Crystal & Space group & System & Functional & Remark & Result & expt. \\
\hline
PtMo2Ti3 & P4/mmm, #123 & - & PET-OMat-S (machine-learned potential) & - & elastic constant C44 19.01 GPa; Poisson's ratio (Hill average) 0.418; longitudinal speed of sound in a polycrystal 4.813 km/s; transverse speed of sound in a polycrystal 1.803 km/s; elastic Debye temperature 242.8 K & - \\
MgRb2GeTe4 & I-42m, #121 & +0.8% biaxial strain in the (100) plane & DFT-r2SCAN & doubtful & mean electronic relative permittivity 5.630; long-wavelength refractive index (mean over directions) 2.373 & - \\
Al4CO4 & Cmc21 & - & DFT-r2SCAN & - & lattice constant a 5.738 Å; lattice constant b 8.539 Å; lattice constant c 9.095 Å; density 2.742 g/cm³; mean distance to the nearest neighbour 1.799 Å; shortest distance from C to its first shell of neighbours 1.897 Å & a = 5.76, b = 8.537, c = 9.121 Å (diffraction, on the paper's own axes) \\
In2GaNaI6 & R-3, #148 & - & DFT-r2SCAN & without LO-TO splitting & highest zone-center phonon frequency 145 cm-1 & - \\
NaGaSnS4 & I-4 & - & DFT-HSE06 & - & calculated smallest direct gap 3.480 eV; hole mass (harmonic mean over directions) 0.938 m_e & - \\
PtNO2F6 & Cmmm, #65 & at 1.5 GPa & optPBE-vdW & - & volume 12.6 Å³/atom & - \\
TiLa2SrO6 & C2/m, #12 & - & DFT-r2SCAN & - & formation energy -3.51 eV/atom & - \\
cubic cesium calcium bromide & - & - & DFT (LDA) & - & calculated smallest direct gap 4.422 eV & - \\